Simulation summary

intermetallic Rh$_3$PtGa$_2$ in P2/m, monoclinic, (001)-plane biaxial strain: +3%; r²SCAN; lattice parameter along the a axis 4.672 angstrom; lattice parameter b 2.937 angstrom; unit-cell edge length c 6.399 angstrom; ρ 12.32 g/cc; average nearest-neighbor distance 2.552 angstrom; distance from platinum to the closest atom in its first coordination shell 2.621 angstrom
strontium calcium selenide (SrCa$_2$Se$_3$) in P-3m1, trigonal; HSE; lattice parameter along the a axis 4.279 angstrom; unit-cell edge length c 10.49 angstrom; ρ 4.041 g/cc; average nearest-neighbor distance 3.009 angstrom; average distance between Se and its 6 nearest neighbours 3.027 angstrom
zinc-blende AlAs, at 4.5 gigapascals; GGA-PBEsol; lattice parameter along the a axis 5.577 angstrom; ρ 3.901 g/cc; average nearest-neighbor distance 2.415 angstrom; distance from arsenic to the closest atom in its first coordination shell 2.415 angstrom; largest As–ligand distance in the first coordination shell 2.415 angstrom; volumetric change -5.381 % [expt.: AlAs (cubic, F-43m) at ambient pressure: a = 5.662 Å; AlAs (zincblende, F-43m) at ambient pressure: density = 3.76 g/cm³ (calculated from lattice parameter)]
intermetallic RuRhAl$_2$ in P4/mmm, tetragonal; r²SCAN; lattice parameter along the a axis 4.203 angstrom; unit-cell edge length c 2.988 angstrom; ρ 8.115 g/cc; average nearest-neighbor distance 2.578 angstrom
intermetallic MgAg$_3$ in I4/mmm, tetragonal; r²SCAN; lattice parameter along the a axis 4.129 angstrom; unit-cell edge length c 8.185 angstrom; ρ 8.278 g/cc; average nearest-neighbor distance 2.907 angstrom
La$_3$N$_2$S in C2/m, monoclinic; r²SCAN; lattice parameter along the a axis 6.640 angstrom; lattice parameter b 3.830 angstrom; unit-cell edge length c 9.792 angstrom; ρ 6.359 g/cc; average nearest-neighbor distance 2.666 angstrom; average distance between S and its 6 nearest neighbours 2.972 angstrom
hexagonal MnCoGe; r²SCAN; lattice parameter along the a axis 4.068 angstrom; unit-cell edge length c 5.324 angstrom; ρ 8.116 g/cc; average nearest-neighbor distance 2.453 angstrom; distance from cobalt to the closest atom in its first coordination shell 2.349 angstrom; largest Co–ligand distance in the first coordination shell 2.700 angstrom [expt.: a = 4.087, c = 5.316 Å (hexagonal Ni2In-type, X-ray diffraction)]
A-type Y$_2$O$_3$; GGA-PBEsol; lattice parameter along the a axis 3.637 angstrom; unit-cell edge length c 5.783 angstrom; ρ 5.660 g/cc; average nearest-neighbor distance 2.257 angstrom [expt.: Y2O3 (cubic, Ia-3): density = 5.03 g/cm³ (X-ray density)]
intermetallic RhPt$_3$ in Pmmm, orthorhombic; r²SCAN; lattice parameter along the a axis 2.763 angstrom; lattice parameter b 3.903 angstrom; unit-cell edge length c 5.529 angstrom; ρ 19.17 g/cc; average nearest-neighbor distance 2.733 angstrom
Ga$_2$Al$_2$PAs$_3$ in Fmm2, orthorhombic, (001)-plane biaxial strain: -0.75%; r²SCAN; lattice parameter along the a axis 7.892 angstrom; lattice parameter b 7.892 angstrom; unit-cell edge length c 11.31 angstrom; ρ 4.237 g/cc; average nearest-neighbor distance 2.401 angstrom; distance from phosphorus to the closest atom in its first coordination shell 2.375 angstrom
Pd2AgZn in Fm-3m; r²SCAN; lattice parameter along the a axis 6.221 angstrom; ρ 10.65 g/cc; average nearest-neighbor distance 2.694 angstrom; distance from palladium to the closest atom in its first coordination shell 2.694 angstrom; largest Pd–ligand distance in the first coordination shell 2.694 angstrom
InN in F-43m; r²SCAN; lattice parameter along the a axis 5.004 angstrom; ρ 6.828 g/cc; average nearest-neighbor distance 2.167 angstrom; distance from nitrogen to the closest atom in its first coordination shell 2.167 angstrom; largest N–ligand distance in the first coordination shell 2.167 angstrom [expt.: a = 4.98 Å (cubic, 300 K), density = 6.97 g/cm³ (cubic, X-ray)]
SiSe$_2$ in I-42d, tetragonal, (001)-plane biaxial strain: +2.4%; r²SCAN; lattice parameter along the a axis 6.028 angstrom; unit-cell edge length c 8.921 angstrom; ρ 3.812 g/cc; average nearest-neighbor distance 2.291 angstrom; distance from selenium to the closest atom in its first coordination shell 2.291 angstrom; largest Se–ligand distance in the first coordination shell 2.291 angstrom [expt.: unstrained SiSe2 (Ibam): density = 3.65 g/cm³]
GeSbTe$_3$ in P2$_1$/m, monoclinic; r2SCAN+rVV10; lattice parameter along the a axis 7.066 angstrom; lattice parameter b 4.113 angstrom; unit-cell edge length c 10.42 angstrom; ρ 6.333 g/cc; average nearest-neighbor distance 2.874 angstrom; angle β between the conventional lattice vectors a and c 90.84 °
Li$_2$RhO$_2$F in P-3m1, trigonal; r²SCAN; lattice parameter along the a axis 3.000 angstrom; unit-cell edge length c 6.969 angstrom; ρ 5.130 g/cc; average nearest-neighbor distance 2.056 angstrom
hafnium niobium tantalum germanide (HfNbTa$_2$Ge$_2$) in Cmcm, orthorhombic, at 2.5 gigapascals; r²SCAN; lattice parameter along the a axis 5.388 angstrom; lattice parameter b 14.46 angstrom; unit-cell edge length c 5.391 angstrom; ρ 12.31 g/cc; average nearest-neighbor distance 2.701 angstrom; distance from hafnium to the closest atom in its first coordination shell 2.708 angstrom